rhombohedral Ga<sub>3</sub>Co<sub>4</sub>Mn in R-3m, No. 166, point defect Al<sub>Ga</sub> (14-fold site), 1-in-12 replacement
functional: DFT-r2SCAN
remark: doubtful: it includes the strain energy of another functional's geometry
substitution energy: -0.59 eV

Sc6S5 in C2/m, (110) surface, 15.5 Å film
functional: DFT-r2SCAN
density of states within about 0.2 eV of the Fermi level: 0.585 states/eV per atom

monoclinic Sr<sub>2</sub>BaTe<sub>2</sub>S in C2/c, No. 15
functional: GAM
hole mass (harmonic mean over directions): 0.457 m_e
energy of mixing from BaSr2S3 and BaSr2Te3 in the C2/c structure: 47.92 meV/atom

Ni5Al in P-62m
functional: MACE-MPA-0 (machine-learned potential)
shear modulus (Hill average): 68.85 GPa
Young's modulus (Hill average): 182.8 GPa
elastic constant C11: 274.6 GPa
elastic constant C12: 148.0 GPa
elastic constant C13: 101.7 GPa
elastic constant C33: 336.0 GPa

AgAlSiTe3Se in P1
functional: DFT-HSE06
bulk modulus: 29 GPa

trigonal Al<sub>3</sub>Cu<sub>2</sub>Co in P3m1, No. 156, (11-20) facet, thickness t = 6.8 Å
functional: DFT-r2SCAN
remark: doubtful
spin polarisation near the Fermi level: -8.43 %

rhombohedral GaSb in R-3m, No. 166, (10-11) facet, thickness t = 11.1 Å
functional: DFT-HSE06
theoretical band gap: 0.00 eV
observed: bulk GaSb (zincblende, F-43m): band gap = 0.81 eV (4 K)

La8Ru3Pt2 in P-1
functional: DFT-r2SCAN
lattice constant a: 7.089 Å
lattice constant b: 7.937 Å
lattice constant c: 8.734 Å

monoclinic Cu<sub>4</sub>Pt<sub>3</sub>Co in C2, No. 5
functional: DFT-r2SCAN
density of states within about 0.4 eV of the Fermi level: 0.560 states/eV per atom
spin polarisation near the Fermi level: -31.50 %
largest spin moment on one atom: 2.115 μB

monoclinic Bi<sub>3</sub>ScSe<sub>6</sub> in P2<sub>1</sub>/m, No. 11, (010) facet, thickness t = 6.0 Å
functional: DFT-HSE06
ionization energy: 5.50 eV

cubic SnCoRuMn in F-43m, No. 216
functional: PBEsol+DMFT
theoretical band gap: 0.00 eV

monoclinic Cd<sub>2</sub>MgSe<sub>3</sub> in Cc, No. 9
functional: DFT-r2SCAN
volume: 27.9 Å³/atom

trigonal Sn<sub>2</sub>HfS<sub>6</sub> in P-31m, No. 162, atomically thin sheet, 1-layer
functional: rVV10
formation energy: -0.75 eV/atom

hexagonal Y<sub>5</sub>Ge<sub>3</sub>C in P6<sub>3</sub>/mcm, No. 193, point defect Zn<sub>Ge</sub>, 1-in-12 replacement
functional: DFT-PBEsol
density of states within about 0.4 eV of the Fermi level: 0.535 states/eV per atom

orthorhombic ZnO in Pnma, No. 62, (100) facet, thickness t = 14.2 Å
functional: DFT-r2SCAN
ionization energy: 6.04 eV
observed: ZnO (P63mc): ionisation energy = 7.92 eV

SrLaCuSe3 in P21/m, (010) surface, 6.2 Å film
functional: DFT-HSE06
theoretical band gap: 1.99 eV